Calculated properties

Task: estimate the DFT (PBEsol) result for Rh2AgGa3 (space group P4/mmm).
Answer: resistivity at 300 K 32 μΩ cm

Q: What does DFT (r2SCAN) give for Ca2Ga3Al (space group Cm)?
A: The resistivity at 300 K is 33 μΩ cm.

Q: What does DFT (PBEsol) give for ordered Hf0.5Ti0.5Au (space group P4mm)?
A: The resistivity at 300 K is 17 μΩ cm.

Q: What does DFT (PBEsol) give for Ti2NiSi2 (space group P4/mbm)?
A: The resistivity at 300 K is 53 μΩ cm.

Q: What does DFT (PBEsol) give for SrNi2Al9 (space group P6/mmm)?
A: The resistivity at 300 K is 21 μΩ cm.

Q: What does DFT (r2SCAN) give for W2Rh3Zn (space group P4/mmm)?
A: The resistivity at 300 K is 11 μΩ cm.

Task: estimate the DFT (PBEsol) result for CuZn2Ga (space group Pmm2).
Answer: resistivity at 300 K 8 μΩ cm

Task: estimate the DFT (PBEsol) result for Lu2SbTe (space group R3m) (lattice parameters set to Y2SbTe values).
Answer: resistivity at 300 K 64 μΩ cm

Q: What does DFT (r2SCAN) give for Hf3Zn2Sn (space group P4/mmm)?
A: The resistivity at 300 K is 42 μΩ cm.

Q: What does DFT (PBEsol) give for Mo2CuRh (space group I4/mmm) (remark: doubtful)?
A: The resistivity at 300 K is 51 μΩ cm.

Q: What does DFT (r2SCAN) give for LaCo2B2 (space group I4/mmm) (-1% biaxial strain in the (001) plane)?
A: The resistivity at 300 K is 22 μΩ cm.
As measured, unstrained LaCo2B2 (I4/mmm) has a resistivity of 70 μΩ cm (polycrystal, 300 K, DC four-probe).

Task: estimate the DFT (PBEsol) result for La3Te2S (space group P-3m1) (at 2 GPa).
Answer: resistivity at 300 K 32 μΩ cm

Q: What does DFT (PBEsol) give for fcc calcium?
A: The resistivity at 300 K is 10 μΩ cm.
In the lab, Ca (Fm-3m) shows a resistivity of 3.36 μΩ cm (293 K).

Q: What does DFT (r2SCAN) give for VMoGe4 (space group C2/m)?
A: The resistivity at 300 K is 23 μΩ cm.

Task: estimate the DFT (PBEsol) result for Nb5Mo3 (space group P4/mmm).
Answer: resistivity at 300 K 7 μΩ cm

Q: What does DFT (PBEsol) give for MgAu2Al (space group P63/mmc)?
A: The resistivity at 300 K is 6 μΩ cm.

Task: estimate the DFT (PBEsol) result for MgNi2Al (space group Fm-3m).
Answer: resistivity at 300 K 5 μΩ cm

Task: estimate the DFT (r2SCAN) result for Pd5InSb (space group P4/mmm).
Answer: resistivity at 300 K 14 μΩ cm

Task: estimate the DFT (r2SCAN) result for ordered W0.375Mo0.625 (space group Im-3m).
Answer: resistivity at 300 K 6 μΩ cm

Task: estimate the DFT (r2SCAN) result for TiPdZn2 (space group Pmmn).
Answer: resistivity at 300 K 46 μΩ cm

Task: estimate the DFT (r2SCAN) result for ordered Ta1.5Nb0.5W (space group P4/mmm).
Answer: resistivity at 300 K 14 μΩ cm

Q: What does DFT (r2SCAN) give for SrCa2Zn (space group P4/mmm)?
A: The resistivity at 300 K is 19 μΩ cm.

Task: estimate the DFT (r2SCAN) result for MoPt3 (space group I4/mmm).
Answer: resistivity at 300 K 14 μΩ cm

Task: estimate the DFT (PBEsol) result for CoSi2 (cobalt disilicide) (space group Cmce).
Answer: resistivity at 300 K 9 μΩ cm
In the lab, CoSi2 (Fm-3m) shows a resistivity of 15 μΩ cm (single crystal, 298 K, high residual resistivity from defects).